VNbO5 [P4/nmm] by r²SCAN+D3(BJ) -> theoretical band gap 1.7 eV
SnGe2SeTe2 [I4/mmm] by HSE06 -> theoretical band gap 0.3 eV
BeCdGe2As4 [I-42m], on the lattice of BeZnGe2As4 by optPBE-vdW -> theoretical band gap 0.0 eV
Sc2ZnAl [P4/mmm] by HSE12 -> theoretical band gap 0.0 eV
SrCu2Ga2 [P4/nmm] by HSE12 -> theoretical band gap 0.0 eV
Ga2Al2BAs5 [P1], P1 ordering, 63% unlike pairs by HSE06 -> theoretical band gap 1.5 eV
RuIrAg3Al5 [Cm] by HSE06 -> theoretical band gap 0.0 eV
PdAuCu3In [P3m1] by r²SCAN-L -> theoretical band gap 0.0 eV
BaPbHf2O6 [Fm-3m] by PBEsol -> theoretical band gap 3.0 eV
Sr4TeSe3 [Imma] by LDA -> theoretical band gap 2.2 eV
C10H4Bi2S2 [P2_1/c], (001)-plane biaxial strain: +2% by SG4 -> theoretical band gap 0.0 eV
YGe2 [Cmcm], lattice fixed to that of YSi2 by PBEsol -> theoretical band gap 0.0 eV; vs expt.: unstrained YGe2 (phase not stated): band gap 0 eV (a metal, no gap)
TiSn2SSe5 [P3m1], on the lattice of HfSn2SSe5 by BEEF-vdW -> theoretical band gap 0.3 eV
Nb6AlSnC2 [Fm-3m] by SOGGA -> theoretical band gap 0.0 eV
RuCoAg2Al6 [P3m1], (10-10)-plane biaxial strain: -3.6% by PBEsol -> theoretical band gap 0.0 eV
SrPtF6 [Fm-3m], (001)-plane biaxial strain: +1.5% by HSE06 -> theoretical band gap 4.8 eV
LiC2Se2 [C2/m] by GW (G0W0 from r²SCAN) -> theoretical band gap 1.1 eV
Sr3GeO [Pnma], ε_[010] = +2.4%, uniaxial by AM05 -> theoretical band gap 0.2 eV
U3Si2Ge2 [I4/mmm] by optB88-vdW -> theoretical band gap 0.0 eV
CuCo2Sn2 [Pmma], (100)-plane biaxial strain: +1.6% by LDA -> theoretical band gap 0.0 eV
EuSe2 [I4/mmm] by PBEsol -> theoretical band gap 0.0 eV
CsNbCl6 [R-3m] by r²SCAN -> theoretical band gap 2.4 eV
Mn4NiIr3 [I4/mmm] by HSE06 -> theoretical band gap 0.0 eV
Ba2HfTaO6 [P4/mmm], (110)-plane biaxial strain: -1% by BLYP -> theoretical band gap 0.0 eV
ZrGeO4 (zirconium germanate) [R-3m] by PBE0@PBE -> theoretical band gap 3.7 eV
FeCo4Ga [C2/m] by r²SCAN -> theoretical band gap 0.0 eV
YLiO2 [P6_3/mmc] by GW (G0W0 from PBE) -> theoretical band gap 5.0 eV
beta-tellurium trioxide by PBEsol -> theoretical band gap 1.4 eV; vs expt.: optical gap 3.1 eV (at an unstated temperature, by diffuse reflectance)
Hg4Ag [I4/m] by HSE06 -> theoretical band gap 0.0 eV
HfTiO4 (hafnium titanate) [P4/nmm], lattice fixed to that of HfZrO4 by HSE06 -> theoretical band gap 2.6 eV; vs expt.: HfTiO4 (orthorhombic, Pbcn): optical gap 3.42 eV (film, annealed, indirect allowed transition, XPS Hf:Ti 0.38:0.62, optical absorption)
Si3GeC4 [Cm], Cm order with 42% unlike pairs by HSE06 -> theoretical band gap 2.9 eV
HfTiZr2O2 [P1], under 1.5 GPa pressure by r²SCAN -> theoretical band gap 0.0 eV